First-principles data

Ca3MgCl8 (space group C2/m) was studied in r2SCAN+rVV10, where its formation energy equals -2.6 eV/atom. As measured, LiCl (Fm-3m) has a band gap of 9.4 eV. Within HSE06@PBE, rock-salt lithium chloride is found to have a calculated Eg of 7.9 eV. a (11-20)-oriented 2H-aluminum monophosphide surface (5.8 Å thick) was studied in PBE0@PBE, where its electron affinity χ equals 3.9 eV. Within AM05, PdNiGeSi (space group P21/m) is found to have a density of states within about 0.2 eV of the Fermi energy of 0.362 states/eV per atom. A neutral Si vacancy (V_Si) (site 1 of 3) in ordered Sn0.125Si0.375Ge0.5 (space group P3m1, #156) (supercell of 32 atoms) was studied in DFT-PBE, where its density of states within about 0.4 eV of the Fermi energy equals 0.188 states/eV per atom. A sheet of MoW2S4Se2 (space group Cm, #8) (2-layer stack) was studied in DFT-PBE, where its calculated smallest direct gap equals 1.604 eV. Al3AuCo (space group P3m1, #156) was studied in DFT (LDA), where its formation energy equals -0.5 eV/atom. Within PET-MAD-S 1.6 (machine-learned potential), a (100)-oriented Sn4CuAu3 surface (space group C2/m, #12) (16.1 Å thick) is found to have a surface energy per unit area of 0.9 J/m².